crystal & space group & case & functional & remark & result & experiment \\
\hline
hcp Cd & P6$_{3}$/mmc, #194 & - & GGA-PBEsol & - & cell parameter a 2.926 Å; c 5.628 Å; density 8.945 g/cm^3; average distance from each atom to its closest neighbor 2.926 Å; shortest Cd–neighbor distance in the first coordination shell 2.926 Å; distance from Cd to its farthest first-shell neighbor 3.282 Å & a = 2.98, c = 5.63 Å (hcp, 298 K), density = 8.65 g/cm³ (distorted hexagonal) \\
LuF$_{3}$ & P$\bar{3}$m1, #164 & at p = 8 GPa & GGA-PBEsol & doubtful & cell parameter a 3.705 Å; c 4.135 Å; average distance from each atom to its closest neighbor 2.136 Å; shortest Lu–neighbor distance in the first coordination shell 2.068 Å; distance from Lu to its farthest first-shell neighbor 2.204 Å & - \\
Ta$_{2}$Mn$_{4}$O$_{9}$ & P$\bar{3}$c1, #165 & - & PBE+U & - & cell parameter a 5.382 Å; c 14.52 Å & a = 5.31, c = 14.29 Å (trigonal corundum-derived, 298 K, powder X-ray diffraction) \\
ordered Hf$_{0.5}$Zr$_{0.5}$SeTe & P$\bar{3}$m1, #164 & ε$_{biax}$ = -1.5% in the (0001) plane & r2SCAN+D3(BJ) & - & cell parameter a 3.806 Å; c 13.06 Å; density 6.922 g/cm^3; average distance from each atom to its closest neighbor 2.774 Å; shortest Te–neighbor distance in the first coordination shell 2.851 Å; distance from Te to its farthest first-shell neighbor 2.851 Å & - \\
Eu$_{3}$Na$_{3}$GeAs$_{4}$ & P6$_{3}$mc, #186 & - & PBE+U & - & cell parameter a 9.706 Å; c 7.518 Å & - \\
CuPt & P4/mmm, #123 & at p = 12 GPa & GGA-PBEsol & - & cell parameter a 2.699 Å; c 3.475 Å; density 16.96 g/cm^3; average distance from each atom to its closest neighbor 2.581 Å; shortest Pt–neighbor distance in the first coordination shell 2.581 Å; distance from Pt to its farthest first-shell neighbor 2.699 Å & CuPt (hongshiite, R-3m) at ambient pressure: density = 15.63 g/cm³ \\
Al$_{4}$Ni$_{2}$W$_{3}$ & C222, #21 & - & GGA-PBEsol & - & cell parameter a 4.717 Å; lattice parameter b 8.053 Å; c 6.669 Å; density 10.19 g/cm^3; average distance from each atom to its closest neighbor 2.532 Å & - \\
rock-salt SnSb & Fm-3m & - & GGA-PBEsol & - & cell parameter a 6.093 Å; density 7.062 g/cm^3; average distance from each atom to its closest neighbor 3.046 Å & a = 6.142 Å (cubic B1), density = 6.94 g/cm³ (B1) \\
NbHfPb$_{2}$O$_{6}$ & P4/mmm, #123 & - & GGA-PBEsol & - & cell parameter a 4.071 Å; c 8.158 Å; density 9.601 g/cm^3; average distance from each atom to its closest neighbor 2.194 Å & - \\
Ni$_{2}$CoFe$_{2}$Mn & P2/m, #10 & -0.8% uniaxial strain parallel to [010] & GGA-PBE & - & cell parameter a 4.181 Å; lattice parameter b 2.739 Å; c 6.252 Å; density 8.135 g/cm^3; average distance from each atom to its closest neighbor 2.459 Å; shortest Co–neighbor distance in the first coordination shell 2.482 Å & - \\
InPbS & R-3m & at 2 GPa & rev-vdW-DF2 & - & cell parameter a 3.689 Å; c 42.06 Å; density 7.116 g/cm^3; average distance from each atom to its closest neighbor 2.668 Å; shortest Pb–neighbor distance in the first coordination shell 2.995 Å; distance from Pb to its farthest first-shell neighbor 2.995 Å & - \\
Bi2Te3-type In2Te3 & R-3m & - & r2SCAN+D3(BJ) & - & cell parameter a 4.271 Å; c 29.30 Å; density 6.591 g/cm^3; average distance from each atom to its closest neighbor 2.933 Å & a = 4.27, c = 29.65 Å (tetradymite type, high-pressure phase); In2Te3 (F-43m): density = 5.8 g/cm³ \\
cubic ZrBaO$_{3}$ & - & ε$_{biax}$ = -2% in the (111) plane & GGA-PBE & - & cell parameter a 4.194 Å; density 6.231 g/cm^3; average distance from each atom to its closest neighbor 2.264 Å; shortest O–neighbor distance in the first coordination shell 2.097 Å; distance from O to its farthest first-shell neighbor 2.097 Å; strain component in the direction normal to (111) 1.526 % & unstrained ZrBaO3 (Pm-3m): a = 4.19 Å; unstrained ZrBaO3 (cubic, Pm-3m): density = 6.26 g/cm³ (theoretical density) \\
ordered Sc$_{0.6}$In$_{0.2}$Al$_{0.2}$N & R3m, #160 & - & GGA-PBEsol & - & cell parameter a 3.139 Å; c 38.33 Å; density 5.281 g/cm^3; average distance from each atom to its closest neighbor 2.196 Å; shortest N–neighbor distance in the first coordination shell 2.116 Å; distance from N to its farthest first-shell neighbor 2.313 Å & - \\
Ga$_{3}$As$_{2}$Sb & Cm, #8 & - & GGA-PBE & - & cell parameter a 21.69 Å; lattice parameter b 4.183 Å; c 7.239 Å; density 5.155 g/cm^3; average distance from each atom to its closest neighbor 2.520 Å; lattice parameter β (conventional cell) 109.4 ° & - \\
ReMo$_{3}$S$_{8}$ & Pmm2, #25 & ε$_{biax}$ = -1.6% in the (010) plane & r2SCAN+D3(BJ) & - & cell parameter a 3.112 Å; lattice parameter b 12.38 Å; c 5.413 Å; density 5.814 g/cm^3; average distance from each atom to its closest neighbor 2.384 Å; shortest Re–neighbor distance in the first coordination shell 2.361 Å & - \\
zinc-blende BP & - & -1.5% uniaxial strain parallel to [111] & GGA-PBEsol & - & cell parameter a 4.503 Å; density 3.040 g/cm^3; average distance from each atom to its closest neighbor 1.937 Å; shortest P–neighbor distance in the first coordination shell 1.937 Å; distance from P to its farthest first-shell neighbor 1.954 Å; ⟨ε$_{⊥}$⟩ 0.149 % & unstrained BP (cubic, F-43m): density = 2.97 g/cm³; unstrained BP (sphalerite, F-43m): a = 4.538 Å (298 K, low-temperature form) \\
Ir$_{2}$Ag$_{3}$LiO$_{6}$ & C2/m, #12 & - & GGA-PBE & - & cell parameter a 5.348 Å; lattice parameter b 9.252 Å; c 6.596 Å; density 8.574 g/cm^3; average distance from each atom to its closest neighbor 2.060 Å; lattice parameter β (conventional cell) 105.8 ° & a = 5.287, b = 9.151, c = 6.503 Å (295 K, powder XRD, on the paper's own axes) \\
In2Al2SbAs2P & Pmm2 & - & GGA-PBE & - & cell parameter a 4.247 Å; lattice parameter b 8.497 Å; c 6.009 Å; density 4.489 g/cm^3; average distance from each atom to its closest neighbor 2.534 Å & - \\
PdHfTe$_{4}$ & P2/m, #10 & - & rev-vdW-DF2 & - & cell parameter a 6.170 Å; lattice parameter b 4.023 Å; c 6.711 Å; density 7.928 g/cm^3; average distance from each atom to its closest neighbor 2.786 Å; lattice parameter β (conventional cell) 91.07 ° & - \\
ordered Sc$_{0.6}$In$_{0.4}$N & I4/mmm, #139 & +0.75% uniaxial strain parallel to [001] & GGA-PBE & - & cell parameter a 3.237 Å; c 23.33 Å; density 5.904 g/cm^3; average distance from each atom to its closest neighbor 2.261 Å; shortest Sc–neighbor distance in the first coordination shell 2.220 Å; distance from Sc to its farthest first-shell neighbor 2.350 Å & - \\
ordered Hf$_{0.5}$Ti$_{0.5}$S$_{2}$ & P$\bar{3}$m1, #164 & -1.2% uniaxial strain parallel to [0001] & PBE+D3(BJ) & - & cell parameter a 3.496 Å; c 11.14 Å; density 4.996 g/cm^3; average distance from each atom to its closest neighbor 2.476 Å; shortest Ti–neighbor distance in the first coordination shell 2.438 Å; distance from Ti to its farthest first-shell neighbor 2.438 Å & - \\
GaIn$_{2}$P$_{3}$ & P3m1, #156 & - & GGA-PBEsol & - & cell parameter a 4.053 Å; c 9.962 Å; density 4.598 g/cm^3; average distance from each atom to its closest neighbor 2.447 Å & - \\
Zn$_{6}$S$_{3}$SeTe$_{2}$ & Pmm2, #25 & - & GGA-PBEsol & - & cell parameter a 4.004 Å; lattice parameter b 4.005 Å; c 16.81 Å; density 5.066 g/cm^3; average distance from each atom to its closest neighbor 2.411 Å & - \\